First-principles data

ruthenium, [11-20] axis strained uniaxially by -0.75% by SevenNet-0 (machine-learned potential) → cell volume per atom 13.9 Å^3/atom [measured: unstrained Ru (P63/mmc): volume = 13.57 Å³/atom (diffraction)]
C12H4N2Se2 in P-1 by rVV10 → calculated minimum direct band gap 0.329 eV
rhombohedral AuAlO2 in R3m by vdW-DF2 → density of states N(E) averaged over approximately E_F ± 0.2 eV 0.863 states/eV per atom, mean carrier speed at the Fermi energy 1.139 10⁵ m/s
tetragonal Na2TlNbO4 in I-42m, +1% (110) biaxial strain by r2SCAN → cell volume per atom 16.6 Å^3/atom
Ta4VTi5 in P4/mmm by BEEF-vdW (remark: doubtful: it includes the strain energy of another functional's geometry) → formation energy from the elements 0.12 eV atom⁻¹
monoclinic Pt2Fe5Pd3 in P2/m by SevenNet-l3i5 (machine-learned potential) (remark: without LO-TO splitting) → top zone-centre optical mode 249 cm^-1
BaSrBi4O12 in C2/m, -0.8% biaxial strain in the (001) plane by PET-OMat-S (machine-learned potential) → cell volume per atom 17.4 Å^3/atom
monoclinic C6H4S4 in P21/c, at p = 6 GPa by HSE06+D3(BJ) → calculated VBM–CBM gap 1.64 eV